{"formula": "MoCrAl", "sg": "I4mm, no. 107", "xc": "DFT-PBE", "remark": "doubtful", "a-axis length [Å]": 3.098, "length of lattice vector c [Å]": 8.862}
{"formula": "Cd2GaTaP4", "sg": "Pmm2, no. 25", "xc": "DFT-PBEsol", "a-axis length [Å]": 3.940, "unit-cell parameter b [Å]": 8.010, "length of lattice vector c [Å]": 5.818}
{"formula": "SnGeS4", "sg": "P3m1, no. 156", "case": "Cl replacing S (ClS) (site 2 of 4), x_Cl = 25%", "xc": "r2SCAN+D3(BJ)", "a-axis length [Å]": 3.600, "length of lattice vector c [Å]": 11.98, "⟨dNN⟩ (dopant site, 3-fold coordination) [Å]": 2.676, "volume change per atom [%]": 5.153}
{"formula": "tantalum diphosphide", "sg": "I4/mmm, no. 139", "xc": "DFT-PBE", "a-axis length [Å]": 3.278, "length of lattice vector c [Å]": 8.065}
{"formula": "tetragonal WSi2", "sg": "I4/mmm", "case": "Nb substituting for W, under -0.5% of biaxial strain in the (001) plane, 1 in 9", "xc": "DFT-PBEsol", "a-axis length [Å]": 3.188, "length of lattice vector c [Å]": 7.876, "⟨dNN⟩ (dopant site, 10-fold coordination) [Å]": 2.618, "volume change per atom [%]": 0.551}
{"formula": "HfZr2N3", "sg": "I4/mmm, no. 139", "case": "Ta replacing Hf (TaHf), 1 out of 5", "xc": "DFT-PBE", "a-axis length [Å]": 3.231, "length of lattice vector c [Å]": 13.70, "⟨dNN⟩ (dopant site, 6-fold coordination) [Å]": 2.276, "volume change per atom [%]": -0.588}
{"formula": "CaMgF4", "sg": "I4_1md, no. 109", "case": "Al replacing Ca (AlCa), 1 out of 4", "xc": "DFT (r2SCAN)", "a-axis length [Å]": 6.783, "length of lattice vector c [Å]": 6.699, "⟨dNN⟩ (dopant site, 6-fold coordination) [Å]": 1.841, "volume change per atom [%]": -3.121}
{"formula": "CoPt2Cu", "sg": "Pmmm, no. 47", "xc": "DFT-PBEsol", "a-axis length [Å]": 2.707, "unit-cell parameter b [Å]": 3.584, "length of lattice vector c [Å]": 5.411, "mass density [g/cm^3]": 16.22, "average nearest-neighbor distance ⟨dNN⟩ [Å]": 2.618, "minimum interatomic distance [Å]": 2.614}
{"formula": "V6PtSi", "sg": "Pm-3, no. 200", "xc": "DFT-PBE", "a-axis length [Å]": 4.760}
{"formula": "Mn2Al5", "sg": "P4/mbm, no. 127", "case": "Zn replacing Mn (ZnMn), x_Zn = 12.5%", "xc": "DFT-PBE", "a-axis length [Å]": 8.820, "length of lattice vector c [Å]": 2.703, "⟨dNN⟩ (dopant site, 12-fold coordination) [Å]": 2.730, "volume change per atom [%]": 0.943}
{"formula": "LaRu3B2", "sg": "P6/mmm, no. 191", "xc": "DFT-PBE", "a-axis length [Å]": 5.600, "length of lattice vector c [Å]": 3.030, "measured": "a = 5.605, c = 3.006 Å (diffraction)"}
{"formula": "SrGa2As2", "sg": "P2/m, no. 10", "xc": "DFT-PBEsol", "a-axis length [Å]": 9.544, "unit-cell parameter b [Å]": 4.066, "length of lattice vector c [Å]": 12.51, "β angle of the conventional unit cell [degrees]": 95.76}
{"formula": "SiGe5", "sg": "I-4m2, no. 119", "xc": "DFT-PBEsol", "a-axis length [Å]": 3.996, "length of lattice vector c [Å]": 16.86}
{"formula": "TaSiAs", "sg": "P4/nmm, no. 129", "case": "at a (001) biaxial strain of +1%", "xc": "DFT-PBEsol", "a-axis length [Å]": 3.516, "length of lattice vector c [Å]": 7.804, "measured": "unstrained TaSiAs (tetragonal, P4/nmm): a = 3.499, c = 7.857 Å"}
{"formula": "MgZnF4", "sg": "Cmmm", "case": "Al substituting for Zn, under -2% of biaxial strain in the (001) plane ({001} on the underlying tetragonal axes), 1 in 4", "xc": "DFT-PBE", "a-axis length [Å]": 6.568, "unit-cell parameter b [Å]": 6.591, "length of lattice vector c [Å]": 3.223, "⟨dNN⟩ (dopant site, 6-fold coordination) [Å]": 1.858, "volume change per atom [%]": 1.084}
{"formula": "La2Sb", "sg": "I4/mmm, no. 139", "case": "at a (001) biaxial strain of +1.6%", "xc": "DFT-PBEsol", "a-axis length [Å]": 4.646, "length of lattice vector c [Å]": 17.83, "measured": "unstrained La2Sb (I4/mmm): a = 4.626, c = 18.06 Å (powder, 298 K, X-ray diffraction)"}
{"formula": "HgZnTe2", "sg": "P3m1", "xc": "DFT-PBE", "a-axis length [Å]": 4.535, "length of lattice vector c [Å]": 22.33}
{"formula": "GaAlP2", "sg": "P3m1, no. 156", "xc": "DFT-PBEsol", "a-axis length [Å]": 3.845, "length of lattice vector c [Å]": 19.00}
{"formula": "tetragonal lanthanum carbide", "sg": "I4/mmm, no. 139", "case": "N replacing C (NC), 1 out of 16", "xc": "DFT (r2SCAN)", "a-axis length [Å]": 3.939, "length of lattice vector c [Å]": 6.542, "average distance from the dopant site to its nearest neighbor [Å]": 1.275, "volume change per atom [%]": -1.037}
{"formula": "GaAlBi2", "sg": "P3m1, no. 156", "case": "Si replacing Ga (SiGa), 25% Si doping, +2% biaxial strain in the (0001) plane", "xc": "DFT-PBEsol", "a-axis length [Å]": 4.560, "length of lattice vector c [Å]": 7.233, "⟨dNN⟩ (dopant site, 4-fold coordination) [Å]": 2.758, "volume change per atom [%]": -0.777}
{"formula": "Pt2SSe2Te", "sg": "P3m1", "case": "P substituting for S, 1 in 4", "xc": "PBE+D3(BJ)", "a-axis length [Å]": 3.800, "length of lattice vector c [Å]": 9.587, "⟨dNN⟩ (dopant site, 3-fold coordination) [Å]": 2.465, "volume change per atom [%]": -0.456}
{"formula": "CdZrSb2", "sg": "P3m1, no. 156", "xc": "DFT-PBE", "a-axis length [Å]": 4.736, "length of lattice vector c [Å]": 6.263}
{"formula": "GaAl2Sb3", "sg": "I-4m2, no. 119", "xc": "DFT (r2SCAN)", "a-axis length [Å]": 4.362, "length of lattice vector c [Å]": 18.50}
{"formula": "InGa2Al2As5", "sg": "R3m", "case": "Sn substituting for Ga (site 1 of 2), 16.7% Sn", "xc": "DFT-PBEsol", "a-axis length [Å]": 4.105, "length of lattice vector c [Å]": 50.08, "⟨dNN⟩ (dopant site, 4-fold coordination) [Å]": 2.662, "volume change per atom [%]": 2.165}
{"formula": "gallium(III) phosphide", "case": "(10-10) film, ≈10-Å-thick layer", "xc": "DFT-PBEsol", "a-axis length [Å]": 3.831, "unit-cell parameter b [Å]": 6.314, "average nearest-neighbor distance ⟨dNN⟩ [Å]": 2.311, "vertical distance between the top and bottom atoms [Å]": 8.185}
{"formula": "diarsenic trisulfide", "sg": "C2/m, no. 12", "case": "Ge replacing As (GeAs) (6-fold site), 1 out of 12", "xc": "PBE+D3(BJ)", "a-axis length [Å]": 12.83, "unit-cell parameter b [Å]": 3.571, "length of lattice vector c [Å]": 8.936, "⟨dNN⟩ (dopant site, 6-fold coordination) [Å]": 2.524, "volume change per atom [%]": -0.509}
{"formula": "wurtzite beryllium selenide", "xc": "DFT-PBE", "a-axis length [Å]": 3.656, "length of lattice vector c [Å]": 6.027, "mass density [g/cm^3]": 4.189, "average nearest-neighbor distance ⟨dNN⟩ [Å]": 2.243, "minimum interatomic distance [Å]": 2.243, "measured": "BeSe (sphalerite, F-43m): density = 4.315 g/cm³"}
{"formula": "Fe3P", "sg": "I-4", "case": "S substituting for P, 12.5% S", "xc": "DFT-PBE", "a-axis length [Å]": 9.050, "length of lattice vector c [Å]": 4.369, "⟨dNN⟩ (dopant site, 9-fold coordination) [Å]": 2.313, "volume change per atom [%]": 0.034}
{"formula": "LiNbO3-type InFeO3", "sg": "R3c, no. 161", "xc": "DFT (r2SCAN)", "remark": "not the ground state", "a-axis length [Å]": 5.304, "length of lattice vector c [Å]": 14.13}
{"formula": "scheelite-type hafnium germanate", "case": "Al replacing Ge (AlGe), 1 out of 4", "xc": "DFT-PBE", "a-axis length [Å]": 4.894, "length of lattice vector c [Å]": 10.55, "⟨dNN⟩ (dopant site, 4-fold coordination) [Å]": 1.813, "volume change per atom [%]": -0.224}
{"formula": "MgCdTe2", "sg": "P4/mmm, no. 123", "xc": "DFT (LDA)", "a-axis length [Å]": 4.183, "length of lattice vector c [Å]": 5.911}
{"formula": "lithium chloride", "sg": "P3m1, no. 156", "case": "Se replacing Cl (SeCl), 1 out of 18", "xc": "DFT-PBE", "a-axis length [Å]": 3.965, "length of lattice vector c [Å]": 6.245, "⟨dNN⟩ (dopant site, 4-fold coordination) [Å]": 2.608, "volume change per atom [%]": 1.648}